Simulation summary

Within r2SCAN meta-GGA, Bi4Pd15Zn in P4/mmm, #123 is found to have a formation energy of -0.26 eV per atom.
KO3V in Pbcn, #60 was studied in r2SCAN meta-GGA, where its formation energy equals -2.53 eV per atom. When KO3V (orthorhombic, Pbcm) is measured, the formation enthalpy is -1170 kJ/mol.
Cd4Cl4S4Si in F-43m, #216 was studied in r²SCAN+rVV10, where its formation energy equals -1.01 eV per atom.
Within r2SCAN meta-GGA, B4BiHf3 in P-6m2, #187 is found to have a formation energy of -0.74 eV per atom.
Within r2SCAN meta-GGA, Pa3Pt in Pnma is found to have a formation energy of -0.41 eV per atom.
Within r²SCAN+U, CrFe2O4 in P4122, #91 is found to have a formation energy of -1.90 eV per atom.
Within r2SCAN meta-GGA, Ca4Bi2Se in Fd-3m is found to have a formation energy of -1.21 eV per atom.
Within r²SCANh, AgAuSe in C2/m, #12 is found to have a formation energy of -0.16 eV per atom.
Ca6Mg19Sc4 in F-43m, #216 was studied in r2SCAN meta-GGA, where its formation energy equals -0.01 eV per atom.
Within r2SCAN meta-GGA, C4Sc2Ta2Zr in R-3m, #166 is found to have a formation energy of -0.82 eV per atom.
Within r2SCAN meta-GGA, Pt8GaAlGe6 in Pm is found to have a formation energy of -0.59 eV per atom.
B2CaO4-I was studied in r2SCAN meta-GGA, where its formation energy equals -2.91 eV per atom. Experimentally, B2CaO4 (Pbcn) has a formation enthalpy of -2030.9 kJ/mol (single crystal, 298 K).
Within r2SCAN meta-GGA, HNi7Si16 in R3m, #160 (ISPIN = 1) is found to have a formation energy of -0.20 eV per atom.
AgS in P63/mmc, #194 was studied in r²SCAN+rVV10, where its formation energy equals -0.04 eV per atom.
Within r2SCAN meta-GGA, CsCo4As12 in Im-3 is found to have a formation energy of -0.23 eV per atom.
CuIr in P-3m1, #164 was studied in r2SCAN meta-GGA, where its formation energy equals 0.04 eV per atom.
Within r2SCAN meta-GGA, InNi3Pt6Sb6Sn2 in Cmcm, #63 is found to have a formation energy of -0.46 eV per atom.
Au2In3NiTl3 in P-62m, #189 was studied in GGA-PBEsol, where its formation energy equals -0.03 eV per atom.
GaPd2Sb in P21/c, #14 was studied in r2SCAN meta-GGA, where its formation energy equals -0.51 eV per atom.
Within r²SCAN+rVV10, cubic O3Y2 is found to have a formation energy of -3.92 eV per atom. When it is measured, the formation enthalpy is -1906.7 kJ/mol.
Ca10O25V6 in P-6, #174 was studied in r²SCAN+rVV10, where its formation energy equals -3.13 eV per atom.
Cs2Sr4Te5 in P-3m1, #164 was studied in r²SCAN+rVV10, where its formation energy equals -1.73 eV per atom.
Cu2O7V2 in P-1, #2 was studied in r²SCAN+U+rVV10, where its formation energy equals -1.76 eV per atom.
Within r²SCAN+rVV10, ordered Cs0.5Rb0.5Te in Pmc21, #26 is found to have a formation energy of -1.06 eV per atom.
InAlS2 in C2/c was studied in r²SCAN+rVV10, where its formation energy equals -0.94 eV per atom.
CuS6Se2TaW3 in P63mc, #186 was studied in r²SCAN+rVV10, where its formation energy equals -0.83 eV per atom.
KBa7Hf8N16 in P4mm was studied in r2SCAN meta-GGA, where its formation energy equals -1.49 eV per atom.
monazite-type O4PTb was studied in r²SCAN+rVV10, where its formation energy equals -3.35 eV per atom. In the lab, O4PTb (I41/amd) shows a formation enthalpy of -3.401 eV/atom (powder, 298.15 K, oxide-melt solution calorimetry).
Mg2N3Re in C2/m, #12 was studied in r2SCAN meta-GGA, where its formation energy equals -0.68 eV per atom.
Within r²SCAN+rVV10, AgNaS3Si in C2221, #20 is found to have a formation energy of -0.81 eV per atom.
N9Nb2Ti7 in R-3m, #166 was studied in r2SCAN meta-GGA, where its formation energy equals -1.80 eV per atom.
BaNbO3 in Cmcm, #63 was studied in r²SCAN+rVV10, where its formation energy equals -3.04 eV per atom.